First-principles data

Mo3ReS6Se2 in P3m1, no. 156, (0001)-plane biaxial strain: +1.5%
functional: GFN1-xTB (tight binding)
remark: doubtful: it relaxed to a cell whose proportions differ from the given one's by over 8%
density of states within about 0.4 eV of the Fermi level: 0.251 states/eV per atom
energy relative to the unstrained cell: 4.349 meV/atom
mean in-plane stress, positive in tension: 2.564 GPa

ZrTi7N4 in Amm2, -1% uniaxial strain along [001]
functional: r²SCAN
density of states within about 0.4 eV of the Fermi level: 0.471 states/eV per atom
energy relative to the unstrained cell: 1.461 meV/atom
uniaxial stress, positive in tension: -3.796 GPa

GeSi2S in Cm, at 1.5 GPa
functional: LDA
density of states within about 0.4 eV of the Fermi level: 0.203 states/eV per atom

tungsten titanium oxide (WTiO4) in Pmmm, no. 47, (100)-plane biaxial strain: -1.5%
functional: SCAN
density of states within about 0.4 eV of the Fermi level: 0.475 states/eV per atom

ordered Ta0.5Nb0.5Ru in P4mm, no. 99
functional: WC
remark: doubtful: the average over energy may be far from the value at the Fermi level itself, and can even change the other way
density of states within about 0.4 eV of the Fermi level: 0.856 states/eV per atom

hafnium zirconium aluminum nitride (HfZrAlN3) in P3m1, no. 156
functional: r²SCAN+rVV10
density of states within about 0.4 eV of the Fermi level: 0.163 states/eV per atom

molybdenum tin sulfide (MoSn3S8) in R-3m, no. 166
functional: GGA-PBEsol
density of states within about 0.4 eV of the Fermi level: 0.462 states/eV per atom

tungsten hafnium tin telluride (W2HfSnTe8) in C2/m, no. 12
functional: GGA-PBEsol
density of states within about 0.4 eV of the Fermi level: 0.504 states/eV per atom

nickel indium antimonide (Ni4In7Sb) in R3m, no. 160
functional: GGA-PBE
density of states within about 0.4 eV of the Fermi level: 0.462 states/eV per atom

Si3CGe2 in Cm, no. 8, (010)-plane biaxial strain: +2%
functional: GGA-PBEsol
density of states within about 0.4 eV of the Fermi level: 0.174 states/eV per atom
mean in-plane stress, positive in tension: 3.749 GPa

Sb3AlB2P6 in Cm, on the lattice of Ga3AlB2P6
functional: PBE+D3(BJ)
density of states within about 0.4 eV of the Fermi level: 0.340 states/eV per atom

cubic CuIr2S4
functional: GGA-PBE
remark: doubtful
density of states within about 0.4 eV of the Fermi level: 0.507 states/eV per atom

Fe8Co7Ni in P4/mmm
functional: LDA (VWN)
density of states within about 0.4 eV of the Fermi level: 0.926 states/eV per atom
spin polarisation near the Fermi level: -59.15 %
largest spin moment on one atom: 2.754 μB

fct CoPt, ↑↓↑↓ spin stacking of (100) planes
functional: r²SCAN
density of states within about 0.4 eV of the Fermi level: 0.705 states/eV per atom
largest spin moment on one atom: 2.123 μB
expt.: CoPt (P4/mmm): ordered moment = 1.7 μB (for Co, on a powder)

Si2CGe in P3m1, +3% biaxial strain in the (0001) plane, other dimensions held
functional: GGA-PBE
density of states within about 0.4 eV of the Fermi level: 0.157 states/eV per atom
mean in-plane stress, positive in tension: 6.386 GPa

L10 MnNi, at p = 3 GPa
functional: GGA-PBE
remark: doubtful: the run may have ended in a false, metastable or unconverged electronic or spin state
density of states within about 0.4 eV of the Fermi level: 0.906 states/eV per atom
largest spin moment on one atom: 2.955 μB